At the PBEsol level, a Ni$_{6}$SiSe$_{2}$(100) slab (I4mm) (film thickness 7.1 Å) shows a work function of 4.81 eV.
At the PBEsol level, a P$_\text{As}$ center in GaAlNAs (P3m1) (site fraction 1/9) shows a lattice constant a of 3.560 Å, a lattice constant c of 5.964 Å, a mean distance from the doped site to its 4 nearest neighbours of 2.303 Å and a change in volume per atom of -0.743 %.
According to PET-OMat-S (machine-learned potential), ordered Mg$_{0.4}$Hg$_{0.2}$Zn$_{0.4}$Te (R3m) has a bulk modulus of 36 GPa.
At the r2SCAN level, a Ni$_\text{Li}$ center in lithium zinc phosphide (F$\bar{4}$3m) (site fraction 1/16) shows a lattice constant a of 5.688 Å, a mean distance from the doped site to its 4 nearest neighbours of 2.399 Å and a change in volume per atom of -0.807 %.
According to rVV10, a LiFe$_{2}$ZnAs$_{2}$(110) slab (Pmma) (film thickness 5.8 Å) (remark: doubtful) has a density of states within about 0.2 eV of the Fermi level of 0.942 states/eV per atom.
According to PBEsol, Al$_{5}$InAs$_{4}$Sb$_{2}$ (C222) has a mean electron effective mass of 0.11 m_e.
At the r²SCAN+D3(BJ) level, a neutral Se-on-Zr antisite (next to 6 Se) in Zr3S2Se4 (P-3m1) (36-atom cell, from the pure elements) shows a formation energy of 5.70 eV.
According to PBEsol+D3(BJ), an ordered In$_{0.75}$Ga$_{0.25}$N(010) slab (Cm) (film thickness 3.5 Å) (remark: doubtful: it includes the strain energy of another functional's geometry) has a surface energy of 1.44 J/m2.
In experiments on Mg (P63/mmc), the mean surface energy is 0.79 J/m². According to EAM (force field), a magnesium(0001) slab (R$\bar{3}$m) (film thickness 13.1 Å) has a surface energy of 0.35 J/m2.
According to r2SCAN, GeBi$_{2}$Se$_{4}$ (R3m) has a hole mass (harmonic mean over directions) of 0.481 m_e.
At the r2SCAN level, a Sn$_\text{Sc}$ center in TlScS$_{2}$ (P6$_{3}$/mmc) (+1% (0001) epitaxial strain, dopant fraction 1/8) (remark: doubtful: the moment doesn't fit the electron count, so bands are partly filled on this k-mesh) shows a net spin moment of the cell of 0.777 μB and a largest spin moment on one atom of 0.132 μB.
According to r²SCAN+rVV10, the (010) surface of Ge2Sb2Te5 (Cm) (12.0 Å film) has an electron affinity of 4.05 eV.
As measured, MgZnO2 (alloy, P63mc) has a band gap of 4.5 eV (film). According to r²SCAN+D3(BJ), the (010) surface of MgZnO2 (C2/m) (6.0 Å film) has a computed smallest direct gap of 1.539 eV.
According to r2SCAN, the (11-20) surface of Ta2AsP (P-6m2) (8.3 Å film) has a density of states within about 0.2 eV of the Fermi level of 0.350 states/eV per atom.
At the PET-OMat-S (machine-learned potential) level, the (11-20) surface of In3Al2P5 (R3m) (4.0 Å film) shows a surface energy of 0.52 J/m2.
At the PBE level, NaLi$_{3}$TiSe$_{4}$ (P$\bar{4}$3m) shows a highest zone-centre vibration of the computed cell of 415.8 cm⁻¹.
Experiment gives ZnGeN2 (Pna21) a volume of 11.40 Å³/atom (diffraction). According to PBEsol, β-NaFeO2-type zinc germanium nitride has a volume of 11.3 Å³/atom.
At the PBEsol level, the (001) surface of rock-salt ZrN (Fm-3m) (11.5 Å film) (remark: doubtful: it includes the strain energy of another functional's geometry) shows a surface energy of 1.60 J/m2.
At the HSE06@PBE level, Zn$_{2}$SeO (Cmmm) shows a computed band gap of 1.10 eV.
At the PBE+D3(BJ) level, a neutral F$_\text{i}$ center in silicon diselenide (Ibam) (36-atom cell, Se-rich growth conditions) shows a formation energy of -1.71 eV.
According to PBEsol, Mn$_{2}$CoNi (P4/mmm) has a mean Fermi velocity of 2.570 10⁵ m/s, a spin polarisation near the Fermi level of 42.92 % and a largest spin moment on one atom of 3.086 μB.
According to rVV10, a sheet of MoTe$_{4}$Br (P$\bar{1}$) (number of layers: 1) has an electron affinity of 4.32 eV.
According to MACE-MPA-0 (machine-learned potential), a Ti$_{4}$CN(100) slab (C2/m) (film thickness 13.4 Å) has a surface energy of 2.01 J/m2.
At the r2SCAN level, a Bi$_\text{Mo}$ center (site 1 of 2) in Ta$_{2}$Mo$_{2}$CN$_{3}$ (P3m1) (dopant: Bi, 12.5%) shows a density of states within about 0.4 eV of the Fermi level of 0.367 states/eV per atom.
According to MACE-MPA-0 (machine-learned potential), MgCdZn2O4 (P3m1) has a volume of 13.4 Å³/atom.
According to PBEsol, Sc$_{3}$GaO$_{6}$ (R3) has a mean electronic relative permittivity of 4.752, a long-wavelength refractive index (mean over directions) of 2.180 and a birefringence (extraordinary less ordinary index) of -0.076.
According to rev-vdW-DF2, the (110) surface of WGeSi (I4mm) (6.9 Å film) (remark: doubtful: it includes the strain energy of another functional's geometry) has a surface energy of 2.15 J/m2.
According to LDA, an ordered Sn$_{0.5}$Si$_{0.5}$O$_{2}$(100) slab (I$\bar{4}$) (film thickness 7.9 Å) has a computed band gap of 2.77 eV.
At the PBE level, a neutral C interstitial in HfZr2TiN4 (R3m) (32-atom cell) shows a largest shift of a host atom of 1.419 Å.
At the PBE level, the (110) surface of ScInN2 (P4/mmm) (4.6 Å film) shows a work function of 3.87 eV.
At the PBE level, a neutral La$_\text{i}$ center in LaFeSi (P4/nmm) (vs. pure elements, 24 atoms/cell) (remark: doubtful: it includes the strain energy of another functional's geometry) shows a formation energy of 3.35 eV.
According to PBE, K$_{6}$BiSbS$_{8}$ (Cm) has a lattice constant a of 11.57 Å, a lattice constant b of 10.93 Å, a lattice constant c of 7.859 Å and a β of the conventional cell of 90.14 °.